Volume, by material and method

C6H12CuN4OS2 (Cc): calculated: r2SCAN+rVV10 10.69 Å³/atom | experiment: 11.28 Å³/atom (293 K, diffraction)
LiBeP (P4/nmm): calculated: r²SCAN 13.03 Å³/atom; HSE 12.89 Å³/atom; GGA-PBE 12.99 Å³/atom; LDA 12.31 Å³/atom; GGA-PBEsol 12.75 Å³/atom | experiment: 13.15 Å³/atom (diffraction)
primitive tetragonal YRh4B4: calculated: r²SCAN 11.61 Å³/atom; the RPA on the volume (on r2SCAN's orbitals) 11.59 Å³/atom; GGA-PBE 11.76 Å³/atom | experiment: 11.59 Å³/atom (diffraction)
C22H19NOSe (P1): calculated: r2SCAN+D3(BJ) 9.982 Å³/atom; rVV10 10.01 Å³/atom; HSE06+D3(BJ) 10.08 Å³/atom; MACE-MPA-0+D3(BJ) (machine-learned potential) 10.78 Å³/atom; r2SCAN+rVV10 9.92 Å³/atom | experiment: 10.32 Å³/atom (100 K, diffraction)
Ag3SI (Pm-3m): calculated: PET-OMAD-S+D3(BJ) (machine-learned potential) 21.98 Å³/atom; vdW-DF2 27.34 Å³/atom; GGA-PBE 24.86 Å³/atom; r2SCAN+rVV10 23.85 Å³/atom | experiment: 23.39 Å³/atom (diffraction)
Na4HgP2 (R-3m): calculated: LDA 24.66 Å³/atom; HSE 26.39 Å³/atom; GGA-PBEsol 25.89 Å³/atom; GGA-PBE 26.79 Å³/atom; r²SCAN 26 Å³/atom | experiment: 26.32 Å³/atom (diffraction)
Tl2Cu2SnS4 (Ibam): calculated: PBE0 23.39 Å³/atom; HSE 23.46 Å³/atom; r²SCAN 23.01 Å³/atom; optB86b-vdW 22.59 Å³/atom; LDA 21 Å³/atom | experiment: 22.58 Å³/atom (175 K, diffraction)
Rb2KScF6 (P21/c): calculated: r²SCAN 18.22 Å³/atom; HSE 18.72 Å³/atom | experiment: 18.16 Å³/atom (150 K, diffraction); 18.17 Å³/atom (150 K, diffraction)
BaSe3 (P-421m): calculated: LDA 26.01 Å³/atom; r²SCAN 28.97 Å³/atom; HSE 28.81 Å³/atom; GGA-PBE 29.16 Å³/atom; GGA-PBEsol 26.92 Å³/atom | experiment: 28.15 Å³/atom (diffraction)
CsPd2Cl5 (Pnma): calculated: r2SCAN+rVV10 26.61 Å³/atom | experiment: 27.29 Å³/atom (diffraction)
hexagonal WC (P-6m2): calculated: LDA 10.13 Å³/atom; r²SCAN 10.42 Å³/atom; HSE 10.28 Å³/atom; GGA-PBE 10.53 Å³/atom; PBE0 10.29 Å³/atom | experiment: 10.38 Å³/atom (300 K, diffraction); 10.32 Å³/atom (diffraction); 10.38 Å³/atom (diffraction)
C10H14 (P21/c): calculated: r2SCAN+rVV10 8.35 Å³/atom | experiment: 9.38 Å³/atom (220 K, diffraction); 9.45 Å³/atom (178 K, diffraction)